1. BeCd3S2Te2 (space group R3m): HSEsol computed bandgap energy 0.93 eV
2. SrCd2O3 (space group Immm): AFQMC cohesive energy 3.795 eV per atom
3. Rb2Mg2H4ClF (space group I4/mmm): PBEsol+D3(BJ)-ATM formation enthalpy -1.06 eV per atom
4. AgSbS3 (space group Cmcm): mBEEF formation enthalpy 0.01 eV per atom
5. Ca2PdZn2 (space group C2/m): HSE near-Fermi-level density of states (DOS, window half-width ≈ 0.4 eV) 0.422 states/eV per atom
6. AlB2N3 (space group Imm2), -1.5% strain along the [010] axis, no transverse cell relaxation: r²SCAN energy relative to the unstrained structure 3.879 meV/atom, stress along the uniaxial loading direction (positive for tension) -10.96 GPa
7. fluorite-type CoSi2 (space group Fm-3m), +4.5% shear strain between [110] and [001]: DFT-LDA lowest zone-centre optic mode frequency (negative when imaginary) 333.9 cm^-1
8. Nb6WAl (space group Cmmm): AM05 near-Fermi-level density of states (DOS, window half-width ≈ 0.2 eV) 0.770 states/eV per atom
9. B1 PbSe, -1% biaxial strain parallel to (110): TASK computed bandgap energy 1.20 eV; vs expt.: unstrained PbSe (cubic, Fm-3m): band gap = 0.28 eV (direct)
10. Ca2Au4ZnGaIn2 (space group C222): GGA-PBEsol (remark: without LO-TO splitting) highest phonon wavenumber at q = 0 (without LO–TO splitting) 188 cm^-1
11. RbNaTl2BrCl3 (space group Pm): r²SCAN avg. NN distance at the Na site (6 neighbors) 3.095 Å
12. Ru4AlSn3 (space group Im-3m): rMS-RPBEl (remark: doubtful: it includes the strain energy of another functional's geometry) formation enthalpy -0.29 eV per atom
13. HgIn2PbCl4 (space group C2/m): HSE formation enthalpy -0.88 eV per atom
14. ordered Mg0.5Cd0.5O (space group R3m), at 2 gigapascals: DFT-LDA (remark: without LO-TO splitting) highest phonon wavenumber at q = 0 (without LO–TO splitting) 588 cm^-1
15. monoclinic H2CdO2, +1% biaxial strain parallel to (001): evGW@r2SCAN computed bandgap energy 4.54 eV; vs expt.: H2CdO2 (P-3m1): band gap = 4.45 eV (nanostructure, 40 nm, optical absorption)
16. Y2Ni2Ga (space group Immm), +0.75% biaxial strain parallel to (001): PET-OMat-S (machine-learned potential) (remark: without LO-TO splitting) highest phonon wavenumber at q = 0 (without LO–TO splitting) 194 cm^-1
17. BCl (space group P42/nmc), at 1 GPa: HSE06+D3 (remark: without LO-TO splitting) highest phonon wavenumber at q = 0 (without LO–TO splitting) 1401 cm^-1; vs expt.: BCl (P42/nmc) at ambient pressure: highest zone-centre phonon = 1302 cm⁻¹ (Raman and infrared spectroscopy)
18. IrAl5 (space group Pmmm), +0.8% biaxial strain in the (010) plane: GGA-PBEsol lowest zone-centre optic mode frequency (negative when imaginary) 110.0 cm^-1
19. Sn4ZnPbS2Te4 (space group Cm): r²SCAN (remark: without LO-TO splitting) highest phonon wavenumber at q = 0 (without LO–TO splitting) 302 cm^-1
20. Sr2CoZnO2Se2 (space group P3m1): LDA+U (remark: not the ground state) highest spin moment of any atom 2.457 μ_B
21. In6NP4As (space group P3m1), at 0.5 gigapascals: GGA-PBEsol lowest zone-centre optic mode frequency (negative when imaginary) 30.21 cm^-1
22. Mg4LaAg (space group P4/mmm): SCAN+rVV10 average volume per atom 23.0 Å3/atom
23. CaAuPtGe2 (space group I-4m2): r²SCAN formation enthalpy -0.59 eV per atom
24. Hg3CdSSe3 (space group R3m): WC near-Fermi-level density of states (DOS, window half-width ≈ 0.2 eV) 0.465 states/eV per atom
25. V4GaGeC2 (space group P-6m2): r2SCAN-L average volume per atom 11.9 Å3/atom
26. RbBrF2 (space group P63/mmc): MGGAC computed bandgap energy 4.12 eV
27. MgZn4Se2Te3 (space group R3m): HSE unit cell dimension a 4.255 Å, c 52.53 Å, volumetric mass density 4.999 g/cm³, average nearest-neighbour interatomic distance 2.570 Å, minimum distance from Mg to its nearest neighbors 2.711 Å, first-shell Mg bond distance (max.) 2.794 Å
28. BAl3P3As (space group Pm): MACE-MPA-0 (machine-learned potential) (remark: without LO-TO splitting) highest phonon wavenumber at q = 0 (without LO–TO splitting) 431 cm^-1
29. Sn2Sc2Se5 (space group P-3m1): DFT-LDA lowest zone-centre optic mode frequency (negative when imaginary) 38.93 cm^-1
30. RbCuTe (space group P-6m2): r²SCAN formation enthalpy -0.70 eV per atom
31. HfWN (space group P31m): MACE-MPA-0 (machine-learned potential) formation enthalpy -0.72 eV per atom
32. MnGa (space group Cmcm), +3.6% shear strain between [100] and [010]: r²SCAN computed bandgap energy 0.00 eV